| formula | symmetry | theory | magnetic moment [Bohr magnetons per atom] | observed |
|---|---|---|---|---|
| sodium cerium yttrium fluoride (Na2CeYF8) | I-4m2, No. 119 | r2SCAN+U | 0.1 | - |
| barium arsenide (Ba4As) | Cm, No. 8 | r2SCAN+rVV10 | 0.2 | - |
| BaRuV2O8 | P-3 | r²SCAN | 0.0 | - |
| lithium gadolinium ruthenium oxide (LiGd2RuO6) | P21/c, No. 14 | r²SCAN | 0.0 | - |
| chromium manganese phosphide (CrMnP) | Pnma, No. 62 | r²SCAN | 0.0 | - |
| FeGaO3 | P1 | r2SCAN+U | 0.0 | FeGaO3 (orthorhombic Pc2_1n, Pna21): saturation moment per atom 0.09 μB (ceramic, 5 K, vibrating sample magnetometry) |
| barium titanium copper arsenide (BaTiCuAs2) | I-4m2, No. 119 | r²SCAN | 0.2 | - |
| cesium rubidium uranium sulfide (Cs3Rb2US6) | C2/m, No. 12 | r2SCAN+rVV10 | 0.1 | - |
| nickel indium tin oxide (NiIn2SnO6) | R3, No. 146 | r2SCAN+U | 0.0 | - |
| Y3Ga3Cr2O12 | Ia-3d | r2SCAN+U | 0.0 | - |
| Ti3WMn2 | P4/mmm | r²SCAN | 0.0 | - |
| copper cobalt tin sulfide (CuCo3Sn2S8) | Imm2, No. 44 | r²SCAN | 0.1 | - |